DFT results

formula, space group, case, method, remark, result, experiment
GeSi15, Cm, "In substituting for Si (site 3 of 15), 1 in 45", GGA-PBEsol, doubtful, ΔE_sub 0.92 eV, -
NbTi2N3, I4/mmm, "(001)-oriented surface, 12.8 Å thick film", GGA-PBEsol, -, density of states N(E) averaged over approximately EF ± 0.2 eV 0.492 states/eV per atom, -
tetragonal TiSrO3, -, -, GGA-PBE, -, average volume per atom 12.2 A^3/atom, volume = 11.84 Å³/atom (diffraction)
NbTaY2O8, C2, "neutral Nb on the Y site (Nb_Y) (site 1 of 2), periodic cell with 24 atoms", r²SCAN, -, average nearest-neighbor outward relaxation at the defect site -0.055 Å; maximum atomic displacement in the host lattice 0.076 Å, -
3C-SiC, F-43m, "(110)-oriented surface, hydrogen-terminated film, 15.5 Å thick", r²SCAN, doubtful: it includes the strain energy of another functional's geometry, γ (relative to bulk and molecular H2) -0.044 J/m², -
CuSe2, Pnnm, "neutral native Se interstitial (Se_i), Se-rich case, periodic cell with 24 atoms", PET-MAD-S 1.6 (machine-learned potential), -, E_f 2.38 eV, -
VHfS4, P2/m, -, PBE+D3(BJ), -, enthalpy of formation -1.27 eV per atom, -
TiZrNb2O8, Pm, -, GGA-PBEsol, -, average volume per atom 10.6 A^3/atom, -
GaAlIn2S6, P1, -, r²SCAN, -, average bond length from Al to its 4 closest atoms 2.271 Å, -
ZnGeO3, Ibam, -, r²SCAN, doubtful: it includes the strain energy of another functional's geometry, enthalpy of formation -1.70 eV per atom, -
Ag3SnP7, P21/m, "(010) surface, 11.0 Å film", r²SCAN+D3(BJ), -, conduction band minimum below the vacuum level 5.00 eV, -
M'-TaYO4, P2/c, "neutral vacancy on the Ta sublattice (V_Ta), pure-element reservoirs, 24-atom supercell", GGA-PBE, doubtful, E_f 17.50 eV, -
Al5BN6, P-62m, -, r²SCAN+rVV10, -, bulk modulus 108 GPa, -
InS, P6_3/mmc, "free-standing 2D crystal, 1 monolayer", GGA-PBEsol, -, direction-averaged hole mass mh (harmonic mean) 5.080 m0, -
SnGeSi, C2/m, "(001)-oriented surface, hydrogen-terminated film, 5.3 Å thick", PBE+D3(BJ), doubtful: it includes the strain energy of another functional's geometry, γ (relative to bulk and molecular H2) 0.713 J/m², -
zinc-blende AlAs, F-43m, "(110) surface, 16.1 Å film", r²SCAN, -, conduction band minimum below the vacuum level 4.24 eV, "AlAs (zincblende, F-43m): electron affinity = 3.5 eV (298 K)"